Computed values

CuPt-ordered Ga2PAs (R3m), +2.25% biaxial strain in the (0001) plane by GGA-PBEsol → theoretical energy gap 0.38 eV; vs measured: unstrained Ga2PAs (alloy, F-43m): band gap 2.0 eV (300 K)
MgPtTiO<sub>4</sub> (Imma, no. 74) by GGA-PBE (remark: doubtful: it includes the strain energy of another functional's geometry) → E<sub>form</sub> -1.94 eV/atom
ordered CdS<sub>0.5</sub>Se<sub>0.25</sub>Te<sub>0.25</sub> (C2/m, no. 12) by GGA-PBEsol → E<sub>form</sub> -0.43 eV/atom
Cd7Si (P4/mmm), -0.5% uniaxial strain along [001] by PET-MAD-S 1.6 (machine-learned potential) → E(ε) − E(0) 0.084 meV/atom, σ (uniaxial, tension positive) -0.265 GPa
CoNi<sub>2</sub>Ge<sub>6</sub> (Immm, no. 71) by LDA (remark: doubtful: it includes the strain energy of another functional's geometry) → E<sub>form</sub> -0.25 eV/atom
InAlP2 (P-4m2) by GW (G0W0 from PBE) → theoretical energy gap 2.26 eV; vs measured: In0.5Al0.5P (zincblende random alloy, F-43m): smallest direct gap 2.6 eV (film, low-temperature optical absorption)
fluorite-type CoSi<sub>2</sub> (Fm-3m, no. 225), P = 6 GPa by PW91 → lowest optical-branch frequency at the BZ center (negative for an imaginary mode) 340.6 cm^-1
Ba2InNbO6 (P4/mmm), +1% biaxial strain in the (001) plane by PBE+rVV10L → theoretical lowest direct band-gap energy E<sub>dir</sub> 1.424 eV